Ag2CdSiS2Se2 (space group Fmm2) by HLE17 → electron effective mass 0.22 m₀
tetragonal W2TaB2 (space group P4/mbm, No. 127) by SevenNet-0 (machine-learned potential) → average volume per atom 12 Å³ per atom
rhombohedral Sc2NO (space group R-3m, No. 166) by PBEsol → formation energy per atom -2.7 eV/atom
V5Mo2 (space group I4/mmm), at 2.5 GPa by LDA → density of states within about 0.2 eV of the Fermi energy 1.193 states/eV per atom
tetragonal TiNbGa6 (space group P4/mmm, No. 123) by r2SCAN+rVV10 → density of states within about 0.2 eV of the Fermi energy 0.209 states/eV per atom
tetragonal Ta2NbSn2 (space group P4/mbm, No. 127) by HSE06 → average volume per atom 20 Å³ per atom
tetragonal Zr4TiAg (space group P4/mmm, No. 123) by r2SCAN → formation energy per atom 0.0 eV/atom
orthorhombic BaAlIn2Ge (space group Imm2, No. 44) by PBEsol → electrical resistivity at 300 K 35 μΩ cm
HfNb2 (space group Cmmm) by SCAN → density of states within about 0.2 eV of the Fermi energy 1.298 states/eV per atom
orthorhombic Zr2CuB2 (space group Cmmm, No. 65), fixed Ti2CuB2 cell by PBEsol → electrical resistivity at 300 K 14 μΩ cm
tetragonal Rb2NaInF6 (space group I4/m, No. 87), (110) plane strained biaxially by +3.6% by PBEsol (remark: without LO-TO splitting) → ω_max(Γ) 480 cm^-1
cubic platinum dinitride (space group Pa-3, No. 205) by r2SCAN (remark: without LO-TO splitting) → ω_max(Γ) 903 cm^-1 [observed: highest zone-centre phonon 891 cm⁻¹ (Raman)]
orthorhombic Zr2Co2Ag (space group Immm, No. 71), (001) plane strained biaxially by +1.5% by HSEsol (remark: without LO-TO splitting) → ω_max(Γ) 305 cm^-1
1T-niobium(IV) telluride by rSCAN → density of states within about 0.4 eV of the Fermi energy 0.579 states/eV per atom
cubic ScMn5 (space group F-43m, No. 216) by TPSS (remark: not the ground state) → density of states within about 0.2 eV of the Fermi energy 1.736 states/eV per atom, spin polarization near EF -67.03 %, maximum site-projected spin moment 3.893 μ_B
orthorhombic Co4HfNbSi4 (space group Cmmm, No. 65) by BLYP → formation energy per atom -0.5 eV/atom